Formula & Space group & Case & Functional & Remark & Result & experiment \\
\hline
trigonal HfW$_{2}$MoN$_{4}$ & P3m1 & +1.5% shear strain between [1-100] and [11-20] & DFT-PBE & - & computed band gap E$_{g}$ 0.00 eV & - \\
Cs2SnGeI6 & P4/m & - & DFT-PBE & - & cell length a 8.597 angstrom; lattice parameter c 6.246 angstrom; crystallographic density D$_{x}$ 4.383 g cm⁻³; nearest-neighbor distance averaged over all atoms 3.243 angstrom; minimum first-shell distance around Ge 3.000 angstrom; largest Ge–ligand distance in the first coordination shell 3.123 angstrom & - \\
tetragonal Bi (bismuth) & P4/nmm & - & DFT-PBEsol & - & volume per atom 33.3 Å³ per atom & Bi (R-3m): volume 35.38 Å³/atom (diffraction) \\
Ni2Pt2GeSi3 & Pm & at 7.5 GPa & DFT-PBEsol & - & volume per atom 13.2 Å³ per atom & - \\
orthorhombic Sr$_{4}$Mn$_{2}$TlO$_{9}$ & Fmm2 & - & PBE+U & - & net magnetic moment μ 0.44 Bohr magnetons per atom & - \\
wurtzite Si$_{0.5}$Ge$_{0.5}$ & - & - & DFT-PBE & - & computed band gap E$_{g}$ 0.45 eV & Si0.5Ge0.5 (alloy, amorphous): optical gap 1.45 eV (film, hydrogenated a-Si,Ge:H, about 50 at.% Ge, glow discharge, Tauc plot) \\
hexagonal AuCdSn$_{2}$ & P$\bar{6}$m2 & P-6m2 order with 25% unlike pairs & DFT-PBE & doubtful & ΔE relative to the P$\bar{6}$m2 ordered structure (50% unlike pairs) 8.013 meV/atom & - \\
GeSi2N4 & I-42d & - & DFT (LDA) & - & computed smallest valence-to-conduction band gap at the same k-point 3.438 eV & - \\
trigonal Ag$_{2}$CuIn & P3m1 & - & DFT-PBEsol & - & ΔH$_{f}$ 0.13 eV per atom & - \\
trigonal TaPt$_{3}$SSe$_{7}$ & P3m1 & - & DFT-PBE & - & DOS near E$_{F}$ (about ±0.4 eV) 0.315 states/eV per atom & - \\
SiGe5N8 & I-4 & -1% biaxial strain in the (001) plane & DFT-PBE & - & computed band gap E$_{g}$ 2.10 eV & - \\
Pb3ZrHf2O9 & P-3m1 & - & DFT-PBE & - & lowest Γ-point phonon frequency excluding acoustic modes (imaginary reported as negative) -127.0 cm⁻¹ & - \\
stannite-type Cu$_{2}$HgSiTe$_{4}$ & - & -3.6% biaxial strain in the (001) plane & DFT (LDA) & without LO-TO splitting & top zone-centre optical mode 372 cm⁻¹ & - \\
tetragonal AgH$_{2}$N & P4$_{2}$/ncm & - & HSEsol & - & computed band gap E$_{g}$ 0.64 eV & - \\
hexagonal AgAl & P$\bar{6}$m2 & +1.6% biaxial strain in the (0001) plane, other dimensions held & DFT (LDA) & - & DOS near E$_{F}$ (about ±0.2 eV) 0.254 states/eV per atom; average Fermi velocity 9.719 10⁵ m/s; strain energy E$_{s}$ 5.740 meV/atom; mean biaxial stress (tension positive) 3.417 GPa & - \\
hexagonal LiCe$_{2}$ZnIn$_{2}$ & P$\bar{6}$m2 & - & DFT-PBE & - & crystallographic density D$_{x}$ 6.793 g cm⁻³; nearest-neighbor distance averaged over all atoms 2.886 angstrom; cell length a 5.026 angstrom; lattice parameter c 6.505 angstrom; average nearest-neighbor distance at the 14-coordinate Ce site 3.320 angstrom & - \\